DFT results

When ZrV3 [Fm-3m] is calculated with PBEsol, the calculated VBM–CBM gap is 0.0 eV.
When the (010) surface of AlBN2 [Cm] (6.7 Å film) is calculated with HSE06@PBE, the calculated VBM–CBM gap is 3.4 eV.
When Sn$_{2}$GeSiO$_{8}$ [I$\bar{4}$] is calculated with PBE0@PBE, the calculated VBM–CBM gap is 4.1 eV.
When the (10$\bar{1}$0) surface of 2H-aluminium nitride (film thickness 8.0 Å) is calculated with PBE, the calculated VBM–CBM gap is 2.6 eV. Experimentally, bulk AlN (hexagonal, P63mc) has a band gap of 6.0 eV.
We ran r2SCAN on the (110) surface of FeCoB [Fmmm] (film thickness 3.6 Å) and found that its calculated VBM–CBM gap is 0.0 eV.
We ran RPBE+D3 on Cu3Au-type LiAu$_{3}$ and found that its calculated VBM–CBM gap is 0.0 eV.
We ran PBE0@PBE on SiGe2N4 [P21/m] and found that its calculated VBM–CBM gap is 5.1 eV.
When Cd$_{2}$Zn$_{2}$Te$_{3}$Se [R3m] is calculated with LDA, the calculated VBM–CBM gap is 0.6 eV.
We ran PBE on HfSSe [P3m1] and found that its calculated VBM–CBM gap is 0.5 eV.
We ran HSE06 on PbSb2O6-type calcium metaantimonate [P$\bar{3}$1m] and found that its calculated VBM–CBM gap is 4.7 eV. Experiment gives it a band gap of 3.6 eV (layered structure).
We ran HSE06 on the (010) surface of SnGeSb$_{2}$Te$_{5}$ [Cm] (film thickness 12.4 Å) and found that its calculated VBM–CBM gap is 0.9 eV.
We ran HSE06@PBE on ordered AlP$_{0.5}$As$_{0.5}$ [R3m] and found that its calculated VBM–CBM gap is 2.1 eV.
We ran r2SCAN on GeSi4C5 [Cm] and found that its calculated VBM–CBM gap is 1.8 eV.
We ran PBE0@PBE on ordered GaTe$_{0.5}$Se$_{0.5}$ [Cm] and found that its calculated VBM–CBM gap is 2.4 eV. In the lab, GaTe0.5Se0.5 (alloy, monoclinic, C2/m) shows a band gap of 1.8 eV (nanostructure, photoluminescence).
When the (11$\bar{2}$0) surface of WMo$_{2}$CrN$_{4}$ [P$\bar{3}$m1] (film thickness 5.6 Å) is calculated with r2SCAN (remark: doubtful), the calculated VBM–CBM gap is 0.0 eV.
When the (010) surface of Ni$_{3}$AgZn$_{4}$ [Cmmm] (film thickness 18.0 Å) is calculated with PBE, the calculated VBM–CBM gap is 0.0 eV.
When the (100) surface of CuSn$_{4}$AuBi$_{4}$ [C2] (film thickness 6.6 Å) is calculated with PBE, the calculated VBM–CBM gap is 0.0 eV.
When germanium(IV) oxide (GeO$_{2}$) [P6$_{3}$22] is calculated with HSE06, the calculated VBM–CBM gap is 5.0 eV. In experiments on GeO2 (rutile, P42/mnm), the optical gap is 5.35 eV (direct-allowed transition).
When the (10$\bar{1}$0) surface of wurtzite indium mononitride [P6$_{3}$mc] (film thickness 9.2 Å) is calculated with PBE, the calculated VBM–CBM gap is 0.4 eV. Experimentally, bulk InN (P63mc) has a band gap of 0.7 eV (photoluminescence).
When BeZnO2 [I-42d] is calculated with PBE, the calculated VBM–CBM gap is 2.7 eV.
We ran HSE03 on MgZnO2 [R3m] and found that its calculated VBM–CBM gap is 2.9 eV. Experimentally, MgZnO2 (alloy, P63mc) has a band gap of 4.5 eV (film).
When a freestanding sheet of indium oxide chloride (InOCl) [Pmmn] (1-layer slab) is calculated with HSE06, the calculated VBM–CBM gap is 4.1 eV.
We ran PBEsol on the (11$\bar{2}$0) surface of cesium hexafluoroniobate(V) (CsNbF$_{6}$) [R$\bar{3}$] (film thickness 8.0 Å) and found that its calculated VBM–CBM gap is 5.6 eV.
We ran HSE06@PBE on LaBiOSe$_{2}$ [P4/nmm] and found that its calculated VBM–CBM gap is 0.9 eV.
We ran HSE06@PBE on the (001) surface of thenardite (disodium sulfate) [Fddd] (film thickness 9.4 Å) and found that its calculated VBM–CBM gap is 6.4 eV.
When a sheet of Mo3S5Se [Cm] (2 layers) is calculated with LDA, the calculated VBM–CBM gap is 1.1 eV.
We ran PBE on GeZrO4 [P4/nbm] and found that its calculated VBM–CBM gap is 3.5 eV.
When the (001) surface of Sc2AlN3 [I4/mmm] (6.5 Å film) is calculated with LDA, the calculated VBM–CBM gap is 0.6 eV.
When the (010) surface of CoNiAl$_{2}$ [Pmc2$_{1}$] (film thickness 4.9 Å) is calculated with revPBE, the calculated VBM–CBM gap is 0.0 eV.
When Ta$_{4}$Nb$_{4}$SiCN$_{4}$ [C222] is calculated with PBEsol, the calculated VBM–CBM gap is 0.0 eV.
We ran LDA on the (001) surface of orthorhombic palladium monogermanide (film thickness 9.5 Å) and found that its calculated VBM–CBM gap is 0.0 eV.
We ran HSE06 on the (110) surface of chalcopyrite lithium indium ditelluride (film thickness 9.2 Å) and found that its calculated VBM–CBM gap is 2.4 eV. Experiment gives bulk LiInTe2 (tetragonal, I-42d) a band gap of 1.5 eV (direct).